* defect chalcopyrite In2ZnSe4, at a (001) biaxial strain of -1%: hybrid DFT (HSE06) calculated width of the largest electronic gap close to EF 1.975 eV, calculated energy separation between the highest filled and lowest empty states 1.975 eV; vs experimental value: unstrained In2ZnSe4 (defect chalcopyrite, I-4): band gap = 1.82 eV (photoelectric)
* Hf2CO [R-3m], neutral C self-interstitial, 28-atom supercell: DFT (PBEsol) maximum host-atom displacement 1.995 angstrom
* delta1-MoN, W-on-Mo substitution, doped with 12.5% tungsten: DFT (PBE) cell length a 2.873 angstrom, lattice parameter c 2.860 angstrom, ⟨d⟩ from the doped site to its 6 NNs 2.170 angstrom, lattice volume change on a per-atom basis 0.271 %
* ordered Sn0.5Ge0.5O2 [Cmmm], neutral Ge-on-Sn antisite, relative to the pure elements, supercell of 24 atoms: optB88-vdW (remark: doubtful: it includes the strain energy of another functional's geometry) defect formation energy 0.05 eV
* MgO [Fm-3m]: DFT (PBE) calculated width of the largest electronic gap close to EF 4.711 eV, calculated energy separation between the highest filled and lowest empty states 4.711 eV; vs experimental value: band gap = 7.8 eV (magnesia)
* FeKCl3 [Pnma]: DFT (PBEsol) average volume per atom 22.3 A^3/atom; vs experimental value: volume = 23.71 Å³/atom (diffraction)
* zinc-blende AlAs [F-43m]: HSEsol calculated bandgap energy 2.04 eV; vs experimental value: band gap = 2.16 eV (cubic, indirect)
* ordered CdS0.5Se0.5 [P3m1], neutral vacancy on the S sublattice, relative to the pure elements, supercell of 36 atoms: DFT (PBE) (remark: doubtful: it includes the strain energy of another functional's geometry) defect formation energy 2.30 eV